DFT results

Cd3Ir2 in P-3m1 was studied in HSE06 hybrid DFT, where its lowest zone-centre optic mode frequency (negative when imaginary) equals 80.44 1/cm.

Within r2SCAN meta-GGA, Al7P4Sb2As in P1 (remark: doubtful) is found to have an average electron effective mass of 0.32 mₑ.

Measurements on BeO (P63mc) at ambient pressure find a volume of 6.90 Å³/atom (diffraction). BeO in Pm-3n (P = 5 GPa) was studied in r2SCAN+D4, where its mean atomic volume equals 8 Å3/atom.

Within DFT (PBEsol), ClFH4Rb2Zn2 in I4/mmm is found to have a calculated VBM–CBM gap of 0.0 eV.

In experiments on Mg2Y (P63/mmc), the volume is 25.65 Å³/atom (diffraction). Within r2SCAN meta-GGA, Mg2Y in P6/mmm is found to have a mean atomic volume of 26 Å3/atom.

B8Ta3Zn in P6/mmm was studied in HSE06 hybrid DFT, where its near-Fermi-level density of states (DOS, window half-width ≈ 0.4 eV) equals 0.200 states/eV per atom.

Within AM05, Ta5VC3 in P3m1 is found to have a near-Fermi-level density of states (DOS, window half-width ≈ 0.2 eV) of 0.282 states/eV per atom.

Within SevenNet-0 (machine-learned potential), MgO8S2Sr in R-3 is found to have a formation energy from the elements of -2.1 eV/atom.

Within HISS, Ag2CdSiSe4 in I-42m is found to have a calculated E_g (direct) of 1.842 eV.

TiV3 in Fm-3m was studied in HSE06 hybrid DFT, where its mean atomic volume equals 14 Å3/atom.

Experiment gives PdSnZr (F-43m) a volume of 21.05 Å³/atom (diffraction). Within r2SCAN meta-GGA, PdSnZr in F-43m is found to have a mean atomic volume of 21 Å3/atom.

Within SevenNet-l3i5 (machine-learned potential), TiOsAl2 in F-43m is found to have a formation energy from the elements of -0.4 eV/atom.